First-principles data

GeSi3 (space group P3m1); GW (G₀W₀@PBE); calculated energy band gap 0.9 eV
paraelectric lithium niobate, (0001) in-plane biaxial strain of +1.5%; HSE06@PBE; calculated energy band gap 4.4 eV; vs lab value: unstrained LiNbO3 (R3c): optical gap = 3.81 eV (optical absorption)
In3Na (space group Pm-3m); AM05; calculated energy band gap 0.0 eV
B1 lithium hydride, (111) in-plane biaxial strain of -1%; GW (G₀W₀@PBE); calculated energy band gap 4.8 eV
AlIn2P2Sb (space group Imm2), -3% biaxial strain in (001), no Poisson relaxation; PBE0; calculated energy band gap 2.0 eV
HfSnS2Se2 (space group P3m1), -2.25% uniaxial strain along [11-20]; rVV10; calculated energy band gap 0.4 eV
Al2AsP (space group R3m); mBJ; calculated energy band gap 2.1 eV
Sb4Si3 (space group P6_3/m); r²SCAN; calculated energy band gap 0.0 eV
baddeleyite-type hafnium oxide, (010) in-plane biaxial strain of +0.5%; HSE06@PBE; calculated energy band gap 5.9 eV; vs lab value: unstrained HfO2 (monoclinic, P21/c): band gap = 5.7 eV
InN2Tl (space group Cm), applied [001]–[010] shear of +4.5%; GGA-PBE; calculated energy band gap 0.0 eV
Co4Ge3Zn (space group R3); optB88-vdW; calculated energy band gap 0.0 eV
t-tellurium, (0001) in-plane biaxial strain of +1%; r²SCAN; calculated energy band gap 0.6 eV; vs lab value: unstrained Te (P3121): band gap = 0.34 eV (crystalline Te)